* disodium tetrafluoroberyllate (Na$_2$BeF$_4$) (P2$_1$/c): r²SCAN static dielectric constant ε$_0$ 6
* Li$_2$RuSi (F$\bar{4}$3m): r²SCAN ω$_{max}$(Γ) without LO-TO splitting 482 cm^-1, lowest optical phonon frequency 270 cm^-1, r.m.s. frequency √⟨ω²⟩ of the vibrational modes 343 cm^-1
* NiZnSb (F-43m): GGA-PBEsol 300 K nanowire resistivity for a square cross section 8 nm on a side 17.1 μΩ-cm
* MgTi$_5$Sb$_2$O$_{16}$ (Cmmm): r²SCAN calculated Kane energy at the minimum direct band gap 0.00 eV
* ZnInSbTe (Pmn21): an independent-particle absorption spectrum (r2SCAN+rVV10, shifted to HSE06's gap) optical anisotropy Δn (589 nm) 0.179, n(589 nm) 3.84, calculated energy of the absorption threshold above the fundamental gap 0.20 eV
* ZnAl2As4 (P21), temperature: 300, bands: hse06, carriers: holes, doping: 19: r2SCAN's bands fitted to HSE06's (with spin-orbit coupling) E$_g$ of the adopted band structure in HSE06 with spin-orbit interaction 1.77 eV
* Pb$_2$(BO$_3$)F (P1): r²SCAN static dielectric constant ε$_0$ 24
* WFeP$_2$ (P6$_3$/mmc), nonmagnetic calculation: r²SCAN cell volume per atom 13 A^3/atom
* orthorhombic CsAgCl$_2$: r²SCAN electron effective mass 0.43 m_0
* LiNi$_2$Al (Fm$\bar{3}$m): r²SCAN magnetic moment per atom 0.1 μB/atom
* BaRh2P2 (I4/mmm): r²SCAN magnetic moment per atom 0.0 μB/atom
* KCu4S3 (P4/mmm): r²SCAN minimum over directions of the r2SCAN phonon-limited resistivity ρ at 300 K 59.98 μΩ-cm
* SrPb$_3$GeSe$_5$ (R3m): r2SCAN+rVV10 electron effective mass 0.28 m_0
* Rb6CdBr8F32 (P422): r2SCAN+rVV10 elastic shear modulus 8.2 GPa, Young's modulus (Y) 22.2 GPa
* antimony oxysulfide (Sb$_2$OS$_2$) (P4/nmm): r²SCAN electron effective mass 0.25 m_0
* Sr2ScAsS2 (I4/mmm): r²SCAN calculated energy gap 0.4 eV
* zinc-blende boron monoarsenide, start: r²SCAN: GW (G₀W₀@r2SCAN) calculated energy gap 2.1 eV [experiment: band gap = 1.82 eV (cubic (zinc blende), single crystal, 300 K, UV-visible absorption)]
* PtGeTe (Pca21): HSE calculated smallest direct band-gap energy E$_g$,dir 0.82 eV
* monoclinic YNaI4 (P2/m): r²SCAN electron effective mass 1.02 m_0
* Rb$_2$ZnGeO$_4$ (Pc): G₀W₀@r2SCAN smallest vertical quasi-particle gap at the G₀W₀ level with an r²SCAN reference 5.78 eV, E$_g$,dir − E$_g$ (G0W0 on r2SCAN) 0.05 eV
* Pa2Pd3Ge4 (P-1): r²SCAN maximum magnetic moment on an individual atom 0.79 μB, J$_s$ 0.00 T, magnitude of the spin polarization at the Fermi level 0.0 %
* KFeZnAs2 (I-4m2): HSE calculated smallest direct band-gap energy E$_g$,dir 0.89 eV
* KBa$_4$Nb$_3$S$_{12}$ (P$\bar{1}$): r2SCAN+rVV10 ρ$_{calc}$ 3.64 g cm⁻³, atomization energy per atom 5.06 eV per atom
* K$_2$BeGeS$_4$ (I$\bar{4}$2m): at 0 K, r2SCAN+rVV10 largest clamped electro-optic coefficient 3.11 pm/V, largest n³r at constant strain 26.3 pm/V, clamped n³r/ε in the optimal direction (ε parallel to the applied field) 3.68 pm/V
* K$_2$Cd$_2$Si$_2$O$_7$ (P$\bar{3}$1m): r2SCAN with independent particles and HSE06's gap, at long wavelengths Δn(ω→0) in the IPA 0.005, independent-particle refractive index in the long-wavelength limit 1.73
* antifluorite diberyllium boride (Fm$\bar{3}$m): GGA-PBEsol electron-phonon-coupling-weighted log-average phonon energy 57.4 meV, λ$_L$ (clean limit) 27 nm, ξ$_0$ (clean limit) 139 nm, superconducting gap variation over the Fermi surface 9 %, electron–phonon coupling constant times mean square phonon energy 2154 meV²
* BiRhS (Pca2$_1$): HSE calculated energy gap 0.8 eV
* RbKAu (Pnma): r²SCAN magnetic moment per atom 0.0 μB/atom
* Rb$_2$PbGeCl$_6$ (Pc): r²SCAN cell volume per atom 32 A^3/atom
* ScCuSn (P63mc): GGA-PBEsol phonon-limited electrical resistivity at 300 K in the lowest-resistivity direction 14.96 μΩ-cm, resistivity anisotropy ρ$_{max}$/ρ$_{min}$ 2.77, phonon-limited electrical resistivity at 77 K from the Ziman formula 2.75 μΩ-cm, temperature coefficient of the phonon-limited resistivity at 300 K 0.37 % per K, Drude relaxation time at 300 K 54.2 fs, plasma frequency (PBEsol) 2.18 eV
* (NO)(BrF$_6$) (R3): r2SCAN+D4 ρ$_{calc}$ 2.83 g cm⁻³, energy relative to the most stable decomposition products 12 meV atom⁻¹
* TiFeSn (F$\bar{4}$3m): r²SCAN maximum magnetic moment on an individual atom 2.43 μB, magnitude of the spin polarization at the Fermi level 13 %